{"compound": "Ga5As3Sb2", "space_group": "R3m", "system": "+1.2% biaxial strain in the (11-20) plane", "method": "GGA-PBEsol", "lattice strain perpendicular to the (11-20) planes [%]": -0.786}
{"compound": "AuCuSn", "space_group": "I4/mmm", "method": "GGA-PBE", "crystallographic density D_x [g/cm³]": 11.16, "average nearest-neighbour interatomic distance [Å]": 2.721, "lattice constant a [Å]": 4.169, "c lattice constant [Å]": 12.98, "avg. NN distance at the Au site (9 neighbors) [Å]": 2.823}
{"compound": "InGaN2", "space_group": "R3m", "method": "PBE+D3(BJ)", "calculated VBM–CBM gap [eV]": 0.27, "experiment": "In0.5Ga0.5N (alloy, wurtzite, P63mc): band gap 1.75 eV (film, 295 K, optical absorption)"}
{"compound": "ScBi₂FeO₆", "space_group": "R3", "method": "PBE+U", "calculated VBM–CBM gap [eV]": 2.14}